At the MACE-MPA-0 (machine-learned potential) level, AgInAl2O4 (P-6m2) shows a volume per atom of 12.0 Å3/atom.
At the GGA-PBEsol level, Ba3Zn4Ge2 (C2/m) shows a volume per atom of 26.8 Å3/atom.
According to GGA-PBEsol, NbMoInC (P-3m1) has a volume per atom of 14.9 Å3/atom.
According to PET-OMat-S (machine-learned potential), USrO4 (R-3m) has a volume per atom of 14.0 Å3/atom.
According to r2SCAN meta-GGA, VPdAu (Pmmm) has a volume per atom of 15.0 Å3/atom.
According to WC, Ca2CdTe3 (Immm) has a volume per atom of 30.0 Å3/atom.
According to r2SCAN meta-GGA, Sc3As2Se (P-3m1) has a volume per atom of 20.6 Å3/atom.
At the PET-MAD-S 1.6 (machine-learned potential) level, V2Ir3Zn (P4/mmm) (under an applied pressure of 3 GPa) shows a volume per atom of 13.5 Å3/atom.
According to GGA-PBEsol, ordered PbS0.2Se0.8 (C2/m) (+1% isotropic strain within the (001) plane) has a volume per atom of 28.2 Å3/atom.
At the SevenNet-0 (machine-learned potential) level, PuS (P6_3/mmc) (starting from the wurtzite structure) shows a volume per atom of 26.9 Å3/atom. As measured, PuS (Fm-3m) has a volume of 21.21 Å³/atom (diffraction).
According to GGA-PBEsol, MgCdTe2 (Amm2) (+2% uniaxial strain along [010]) has a volume per atom of 34.0 Å3/atom.
According to rev-vdW-DF2, PdPtSe2O6 (P-1) ([001] axis strained uniaxially by -3%) has a volume per atom of 15.2 Å3/atom.
According to r2SCAN meta-GGA, Y3Si2C2 (I4/mmm) has a volume per atom of 18.0 Å3/atom.
At the GGA-PBEsol level, Nb3TiB2Sn2 (P3m1) shows a volume per atom of 15.9 Å3/atom.
At the r²SCAN+rVV10 level, ZrTi3Co2Ni2Ge4 (Pm) shows a volume per atom of 14.0 Å3/atom.
At the GGA-PBEsol level, TaCo2 (Fd-3m) (-1.5% isotropic strain within the (001) plane) shows a volume per atom of 12.0 Å3/atom. When unstrained TaCo2 (Fd-3m) is measured, the volume is 12.59 Å³/atom (diffraction).
At the HSE06 hybrid DFT level, Ti5MoRh4 (P4/mmm) shows a volume per atom of 14.8 Å3/atom.
At the GGA-PBEsol level, Ca4HfPtO8 (P2/m) (-4.5% isotropic strain within the (010) plane) shows a volume per atom of 11.8 Å3/atom.
According to GGA-PBEsol, GaAl6Sb4As3 (R3m) (+1.5% isotropic strain within the (0001) plane) has a volume per atom of 27.0 Å3/atom.
At the r2SCAN meta-GGA level, Mn3Ga (Pm-3m) shows a volume per atom of 14.1 Å3/atom.
According to rev-vdW-DF2, C13H16Ru (P-1) (under an applied pressure of 2 GPa) has a volume per atom of 7.6 Å3/atom. Experiment gives C13H16Ru (P-1) at ambient pressure a volume of 8.54 Å³/atom (100 K, diffraction).
According to PET-OMAD-S (machine-learned potential), Pt3O8 (R-3) has a volume per atom of 10.5 Å3/atom.
According to EAM (force field), Ni5Al3 (P3m1) (remark: doubtful: it relaxed to a cell whose proportions differ from the given one's by over 8%) has a volume per atom of 12.7 Å3/atom.
At the GGA-PBEsol level, Cd3GeO4 (P1) shows a volume per atom of 16.3 Å3/atom.
According to PET-MAD-S 1.6 (machine-learned potential), Pt (R-3m) (-1% isotropic strain within the (0001) plane) has a volume per atom of 15.4 Å3/atom. In the lab, unstrained Pt (Fm-3m) shows a volume of 15.09 Å³/atom (diffraction).
At the GGA-PBEsol level, Sn3Si3C8 (R3m) (at 3 GPa) shows a volume per atom of 11.9 Å3/atom.
At the SevenNet-0 (machine-learned potential) level, Zr2Ta2C3 (C2/m) shows a volume per atom of 13.7 Å3/atom.
According to GGA-PBEsol, Sr4AgCu3 (Pmm2) has a volume per atom of 27.9 Å3/atom.
At the MS-PBEl level, Cr2B (I4/mcm) (-1% biaxial strain in the (001) plane) shows a volume per atom of 9.1 Å3/atom. In experiments on unstrained Cr2B (I4/mcm), the volume is 9.67 Å³/atom (diffraction).
According to GGA-PBEsol, Ti2Cu7 (C2/m) has a volume per atom of 12.5 Å3/atom.
At the GGA-PBEsol level, MnPt6In (P4/mmm) shows a volume per atom of 15.2 Å3/atom.
At the MS-B86bl level, stillwellite-type PbBPO5 (under an applied pressure of 6 GPa) shows a volume per atom of 11.6 Å3/atom. When PbBPO5 (P3121) at ambient pressure is measured, the volume is 11.55 Å³/atom (diffraction).